Simulation summary

DFT-LDA gives Ru₄PdNi₃Si₄ (space group Pm) ([010] axis strained uniaxially by +1%) a DOS within ~0.4 eV of EF of 0.737 states/eV per atom. DFT-LDA gives Zn₂SnSiO₆ (space group R3) (biaxially strained by +2% in the (112̄0) plane) an average electron effective mass of 0.25 m₀. PBE+U gives GdAuAgIn4 (space group Pnma) an atomic volume of 23.7 Å3/atom. EAM (force field) gives CoPtNi (space group Imm2) ([100] axis strained uniaxially by +1.5%) an energy difference ΔE with respect to the unstrained lattice of 1.234 meV/atom and a uniaxial tensile stress (negative in compression) of 2.111 GPa. DFT (PBEsol) predicts that Pd₅Al₃ (space group Pbam) (biaxially strained by +1.5% in the (010) plane) has a DOS within ~0.4 eV of EF of 0.331 states/eV per atom, an energy difference ΔE with respect to the unstrained lattice of 5.352 meV/atom and a mean biaxial stress (tension positive) of 3.807 GPa. r²SCAN+rVV10 predicts that hexagonal GeSb₄Te₇ (biaxially strained by -2.4% in the (0001) plane) has an a-axis lattice constant of 4.172 Å, a length of lattice vector c of 24.73 Å, a theoretical density of 6.472 g cm⁻³, an avg. NN distance rNN of 2.984 Å, a shortest Sb–neighbor distance in the first coordination shell of 2.973 Å and a largest Sb–ligand distance in the first coordination shell of 3.160 Å. When unstrained GeSb4Te7 (trigonal layered 147 phase, P-3m1) is measured, a = 4.23, c = 23.82 Å (single crystal, 300 K, powder XRD). When unstrained GeSb4Te7 (trigonal, P-3m1) is measured, the density is 6.503 g/cm³ (calculated from lattice parameters). DFT-LDA gives ZrSi (space group Fm3̄m) a bulk elastic modulus of 127 GPa. DFT-LDA predicts that TiO2 (space group P3121) (+1% uniaxial strain along [0001], other dimensions held) (remark: doubtful) has an average electron effective mass of 1.15 m₀. In the lab, unstrained TiO2 (anatase, I41/amd) shows an electron mass of 1 m_e (single crystal).